cubic Sr$_{2}$CoIrO$_{6}$ [No. 225]; r2SCAN; maximum atomic magnetic moment μ$_{max}$: 2.80 μB; magnetization: 0.58 T; spin polarization ratio at the Fermi energy (absolute value): 100 %; magnetic energy difference ΔE = E$_{other}$ − E$_{FM}$ (lowest-energy other order): 108 meV per magnetic atom
monoclinic Na$_{4}$FeO$_{4}$ [No. 15]; r²SCANh; maximum atomic magnetic moment μ$_{max}$: 2.98 μB; magnetization: 0.38 T; magnetic energy difference ΔE = E$_{other}$ − E$_{FM}$ (lowest-energy other order): 2 meV per magnetic atom; vs lab value: Na4FeO4 (P-1): ordered moment 3.36 μB (for Fe, give or take 0.12, at 2 K, by neutron diffraction, on a powder)
rhombohedral RbRuBr$_{6}$ [No. 166]; r²SCAN+rVV10; maximum atomic magnetic moment μ$_{max}$: 1.78 μB; magnetization: 0.00 T; magnetic energy difference ΔE = E$_{other}$ − E$_{FM}$ (lowest-energy other order): -23.6 meV per magnetic atom
monoclinic CuOsO$_{4}$ [No. 13]; r2SCAN; maximum atomic magnetic moment μ$_{max}$: 0.55 μB; magnetization: 0.18 T; spin polarization ratio at the Fermi energy (absolute value): 70 %
rhombohedral KPdRhF$_{6}$ [No. 146]; r2SCAN; maximum atomic magnetic moment μ$_{max}$: 1.35 μB; magnetization: 0.17 T; magnetic energy difference ΔE = E$_{other}$ − E$_{FM}$ (lowest-energy other order): 23 meV per magnetic atom
cubic NaFeO$_{2}$ [No. 198]; r²SCAN+U; maximum atomic magnetic moment μ$_{max}$: 3.66 μB; magnetization: 0.00 T; magnetic energy difference ΔE = E$_{other}$ − E$_{FM}$ (lowest-energy other order): -310 meV per magnetic atom; vs lab value: NaFeO2 (R-3m): saturation moment per atom 1.25 μB (in a saturating field, pulsed-field magnetization to 25 T); NaFeO2 (β, Pna21): ordered moment 4.2 μB (for Fe, 290 K)
cubic MnPaF$_{6}$ [No. 225]; r²SCAN+U; maximum atomic magnetic moment μ$_{max}$: 4.27 μB; magnetization: 0.44 T; magnetic energy difference ΔE = E$_{other}$ − E$_{FM}$ (lowest-energy other order): 5 meV per magnetic atom
C-type CrP$_{3}$O$_{9}$ [No. 9]; r²SCAN+U (remark: the magnetic order is undecided); maximum atomic magnetic moment μ$_{max}$: 2.44 μB; magnetization: 0.23 T
LiMnVO5 [P-1]; r²SCAN+U; maximum atomic magnetic moment μ$_{max}$: 2.48 μB; magnetization: 0.00 T; magnetic energy difference ΔE = E$_{other}$ − E$_{FM}$ (lowest-energy other order): -32 meV per magnetic atom
CaMn2P2 [P-3m1]; r2SCAN; maximum atomic magnetic moment μ$_{max}$: 3.84 μB; magnetization: 0.00 T; magnetic energy difference ΔE = E$_{other}$ − E$_{FM}$ (lowest-energy other order): -407 meV per magnetic atom; vs lab value: ordered moment 4.2 μB (single crystal, for Mn, 6 K, single-crystal neutron diffraction)
rhombohedral V$_{3}$W$_{2}$Os$_{3}$ [No. 166]; r2SCAN; maximum atomic magnetic moment μ$_{max}$: 0.75 μB; magnetization: 0.21 T; spin polarization ratio at the Fermi energy (absolute value): 54 %; magnetic energy difference ΔE = E$_{other}$ − E$_{FM}$ (lowest-energy other order): 24 meV per magnetic atom
monoclinic CrVO(PO$_{4}$) [No. 15]; r²SCAN+rVV10; maximum atomic magnetic moment μ$_{max}$: 2.30 μB; magnetization: 0.00 T; magnetic energy difference ΔE = E$_{other}$ − E$_{FM}$ (lowest-energy other order): -224 meV per magnetic atom
tetragonal SrFe$_{2}$As$_{2}$ [No. 139]; r²SCAN+rVV10; maximum atomic magnetic moment μ$_{max}$: 2.83 μB; magnetization: 0.00 T; spin polarization ratio at the Fermi energy (absolute value): 0.0 %; magnetic energy difference ΔE = E$_{other}$ − E$_{FM}$ (lowest-energy other order): -215 meV per magnetic atom; vs lab value: ordered moment 1.01 μB (for Fe, in the slightly orthorhombic phase below 205 K, at 1.5 K, by neutron diffraction, on a powder)
cesium hexachlororuthenate [Fm-3m]; r²SCAN+rVV10; maximum atomic magnetic moment μ$_{max}$: 1.36 μB; magnetization: 0.09 T; magnetic energy difference ΔE = E$_{other}$ − E$_{FM}$ (lowest-energy other order): 1 meV per magnetic atom
triclinic FrFeSn$_{2}$O$_{6}$ [No. 2]; r²SCAN+U; maximum atomic magnetic moment μ$_{max}$: 3.99 μB; magnetic energy difference ΔE = E$_{other}$ − E$_{FM}$ (lowest-energy other order): -5.5 meV per magnetic atom
K8Cu3O8 [C2/m]; r2SCAN; maximum atomic magnetic moment μ$_{max}$: 0.52 μB; magnetization: 0.00 T; magnetic energy difference ΔE = E$_{other}$ − E$_{FM}$ (lowest-energy other order): -4 meV per magnetic atom
NdCo₂Ge₂ [#139]; r2SCAN (remark: 4f moments left out); maximum atomic magnetic moment μ$_{max}$: 1.09 μB; magnetization: 0.00 T; spin polarization ratio at the Fermi energy (absolute value): 0.0 %; magnetic energy difference ΔE = E$_{other}$ − E$_{FM}$ (lowest-energy other order): -63 meV per magnetic atom
orthorhombic Fe$_{3}$Se$_{4}$Br [No. 31]; r²SCAN+rVV10; maximum atomic magnetic moment μ$_{max}$: 3.12 μB; magnetization: 0.57 T
V3B2O8 [C2/m]; PBE; maximum atomic magnetic moment μ$_{max}$: 1.08 μB; magnetization: 0.00 T; spin polarization ratio at the Fermi energy (absolute value): 0.0 %; magnetic energy difference ΔE = E$_{other}$ − E$_{FM}$ (lowest-energy other order): -18 meV per magnetic atom
tetragonal LaMnSi$_{3}$ [No. 107]; r2SCAN; maximum atomic magnetic moment μ$_{max}$: 2.43 μB; magnetization: 0.00 T; spin polarization ratio at the Fermi energy (absolute value): 0.0 %; magnetic energy difference ΔE = E$_{other}$ − E$_{FM}$ (lowest-energy other order): -24 meV per magnetic atom
orthorhombic FePdPt$_{2}$O$_{6}$ [No. 65]; r²SCAN+U; maximum atomic magnetic moment μ$_{max}$: 3.54 μB; magnetization: 0.00 T; magnetic energy difference ΔE = E$_{other}$ − E$_{FM}$ (lowest-energy other order): -5 meV per magnetic atom
monoclinic Sr$_{8}$Fe$_{2}$O$_{7}$N$_{2}$ [No. 12]; r2SCAN; maximum atomic magnetic moment μ$_{max}$: 2.76 μB; magnetization: 0.00 T
monoclinic K$_{4}$CrAgAs$_{3}$ [No. 11]; r²SCAN+rVV10; maximum atomic magnetic moment μ$_{max}$: 3.30 μB; magnetization: 0.00 T; magnetic energy difference ΔE = E$_{other}$ − E$_{FM}$ (lowest-energy other order): -149 meV per magnetic atom
rhombohedral NaMnO$_{2}$ [No. 148]; r²SCAN+U; maximum atomic magnetic moment μ$_{max}$: 3.22 μB; magnetization: 0.00 T; magnetic energy difference ΔE = E$_{other}$ − E$_{FM}$ (lowest-energy other order): -124 meV per magnetic atom; vs lab value: NaMnO2 (C2/m): ordered moment 2.92 μB (for Mn, neutron powder diffraction)